PBEsol gives Li2MnO2 (P-3m1) (+1.5% uniaxial strain along [0001]) a net magnetic moment μ of 1.00 μ_B/atom.
PBE gives Cd5Sn (R32) (-1% biaxial strain in the (0001) plane) an average volume per atom of 23.4 Å^3/atom.
PBE gives ordered Hg0.5Zn0.5Te (P3m1) (-0.75% biaxial strain in the (0001) plane) a strain energy per atom of 0.903 meV per atom and a mean in-plane stress σ∥ (positive = tensile) of -0.562 GPa.
PBEsol gives ZnP2O6 (Cc) (+2% biaxial strain in the (001) plane) an average volume per atom of 13.8 Å^3/atom. As measured, unstrained ZnP2O6 (Cc) has a volume of 13.17 Å³/atom (293 K, diffraction).
PBE predicts that a freestanding sheet of CrSnTe3 has a computed band gap Eg of 0.18 eV.
PBEsol predicts that ordered Al0.5Ga1.5O3 (Cm) has a bulk modulus K of 175 GPa.
r2SCAN+SOC predicts that aluminum antimonide (F-43m) (+3% biaxial strain in the (111) plane) has an average volume per atom of 30.9 Å^3/atom. Experimentally, unstrained AlSb (F-43m) has a volume of 28.86 Å³/atom (diffraction).
r²SCAN predicts that As2GaAlN4 (P3m1) has a formation energy of -0.03 eV/atom.
PET-OMat-S (machine-learned potential) gives HfNiSi (F-43m) (-1.5% biaxial strain in the (001) plane) a strain energy per atom of 7.599 meV per atom and a mean in-plane stress σ∥ (positive = tensile) of -5.158 GPa.
LDA predicts that Al4PAsSb2 (R3m) has a formation energy of -0.32 eV/atom.
PBE gives Y3Sc2AlN6 (P3m1) (P3m1 order with 21% unlike pairs) a formation energy of -1.59 eV/atom.
PW91 gives tetragonal lanthanum oxyfluoride an electron band mass of 1.22 m_0.
PBE gives MnNi2Zn (Pmmm) a maximum distance from Mn to its first-shell neighbors of 3.191 Å.
PBE predicts that T′-Nd2CuO4 (I4/mmm) (+3.6% shear strain between [100] and [001]) has a computed band gap Eg of 0.00 eV.
AM05 predicts that Au3Cd (Pm-3m) has a wavenumber of the lowest-lying optical phonon at the Brillouin zone centre (negative if imaginary) of 76.11 cm^-1.
PBEsol gives La4AgAuCu2Se8 (P2) (+1.5% uniaxial strain along [010]) a maximum distance from Cu to its first-shell neighbors of 2.420 Å and a mean transverse normal strain of -0.520 %.
PBEsol gives LaAgZnAs2 (P3m1) (+5.4% shear strain between [1-100] and [0001]) a strain energy per atom of 0.337 meV per atom and a shear stress of 0.473 GPa.
r²SCAN predicts that face-centered cubic copper has an average volume per atom of 11.5 Å^3/atom. Experiment gives Cu (Fm-3m) a volume of 11.79 Å³/atom (293 K, diffraction).
r²SCAN gives Li2InSn (Fm-3m) (at 4 GPa) an average volume per atom of 17.9 Å^3/atom.
PBE+D3(BJ) predicts that TiMo2ReS8 (P3m1) has a maximum site-projected spin moment of 0.446 μB.
PBEsol predicts that a freestanding sheet of nickel oxide (+2.4% uniaxial strain in its plane, at right angles to a shortest lattice vector, other dimensions held) has an average nearest-neighbour interatomic distance of 1.887 Å, a geometric thickness (center to center of the outermost atoms) of 0.001 Å, a minimum distance from O to its nearest neighbors of 1.887 Å and a maximum distance from O to its first-shell neighbors of 1.932 Å.
PBE+D3(BJ) gives Ga4TeSe2S (P3m1) a wavenumber of the lowest-lying optical phonon at the Brillouin zone centre (negative if imaginary) of 17.39 cm^-1.
PET-OMat-S (machine-learned potential) gives RbKMg2F6 (P4/mmm) (-2.4% biaxial strain in the (001) plane) an average volume per atom of 13.3 Å^3/atom.
PBEsol gives CsCl-type MnV a cell parameter a of 2.838 Å, a mass density of 7.695 g cm⁻³ and an average nearest-neighbour interatomic distance of 2.457 Å. Experiment gives it a = 2.904 Å (powder, X-ray Debye-Scherrer).
PBEsol predicts that RuCoAl2 (P4/mmm) (-1% uniaxial strain along [110]) has a cell parameter a of 4.085 Å, a c-axis lattice parameter of 2.958 Å, a mass density of 7.198 g cm⁻³, an average nearest-neighbour interatomic distance of 2.522 Å, a minimum distance from Al to its nearest neighbors of 2.522 Å and a maximum distance from Al to its first-shell neighbors of 2.522 Å.
PBE+D3(BJ) predicts that AgAuS (Cmcm) has a directionally averaged hole effective mass (harmonic mean) of 0.129 m_0, a Voigt–Reuss–Hill shear modulus of 13.61 GPa, a Hill Young's modulus EH of 36.99 GPa, a Voigt-Reuss-Hill Poisson ratio ν_VRH of 0.359 and a longitudinal sound speed in the polycrystalline material of 2.557 km/s.
HSE06 gives lutetium oxide (P-3m1) a computed direct gap Eg,dir of 5.956 eV. In the lab, Lu2O3 (cubic, Ia-3) shows a band gap of 5.8 eV.
PBEsol predicts that fcc indium has a bulk modulus K of 45 GPa. As measured, In (I4/mmm) has a bulk modulus of 41 GPa (298 K).
WC gives TiSi (Cmmm) (-3.6% uniaxial strain along [001], other dimensions held) a near-Fermi-level density of states (DOS, window half-width ≈ 0.2 eV) of 0.564 states/eV per atom and a Fermi velocity averaged over the Fermi surface of 4.638 10⁵ m/s.
MACE-MPA-0 (machine-learned potential) gives PdPt3Ge2Si2 (Pm) a wavenumber of the lowest-lying optical phonon at the Brillouin zone centre (negative if imaginary) of 34.50 cm^-1.
PBEsol predicts that Zr4AlPb (P-6m2) has an average volume per atom of 21.1 Å^3/atom.
r2SCAN+D3(BJ)-ATM gives ordered Sc0.875In0.125N (C2/m) (+1% biaxial strain in the (010) plane, other dimensions held) a directionally averaged hole effective mass (harmonic mean) of 0.414 m_0, a strain energy per atom of 3.722 meV per atom and a mean in-plane stress σ∥ (positive = tensile) of 5.106 GPa.